DFT results

Within r²SCAN, RuTi2Si (space group F-43m) is found to have a volume per atom of 14.3 A^3/atom.

Within r²SCAN+U, VAgF5 (space group C2/c) is found to have a volume per atom of 14.7 A^3/atom.

Within r²SCAN, Al3NiGe3 (space group P-3m1) is found to have a volume per atom of 19.1 A^3/atom.

Y5Si2 (space group Pnma) was studied in r²SCAN, where its volume per atom equals 27.4 A^3/atom.

Within r²SCAN, Cu4SrO3 (space group C2/m) is found to have a volume per atom of 15.2 A^3/atom.

Within r²SCAN, Pb3RuLa5 (space group P6_3/mcm) is found to have a volume per atom of 32.4 A^3/atom.

SrSnC (space group Immm) was studied in r²SCAN, where its volume per atom equals 25.1 A^3/atom.

Sn2WTi (space group P-3m1) was studied in r²SCAN, where its volume per atom equals 24.1 A^3/atom.

V2SiSe5 (space group P-1) was studied in r²SCAN+rVV10, where its volume per atom equals 24.4 A^3/atom.

Within r²SCAN, MoGd2O5 (space group C2/m) is found to have a volume per atom of 13.7 A^3/atom.

CaIn2O2 (space group Cm) was studied in r²SCAN, where its volume per atom equals 17.5 A^3/atom.

Within r²SCAN, ZrMoO4 (space group P21/c) is found to have a volume per atom of 11.9 A^3/atom.

Bi2MnSr (space group I4/mmm) was studied in r²SCAN, where its volume per atom equals 30.6 A^3/atom. Experiment gives Bi2MnSr (I4/mmm) a volume of 30.32 Å³/atom (diffraction).

Within r²SCAN+rVV10, CrMn2SbS6 (space group Imma) is found to have a volume per atom of 20.2 A^3/atom.

Within r²SCAN, CuHfF2 (space group I-4) is found to have a volume per atom of 13.1 A^3/atom.

CrMgN2 (space group R-3m) was studied in GGA-PBEsol, where its volume per atom equals 8.8 A^3/atom.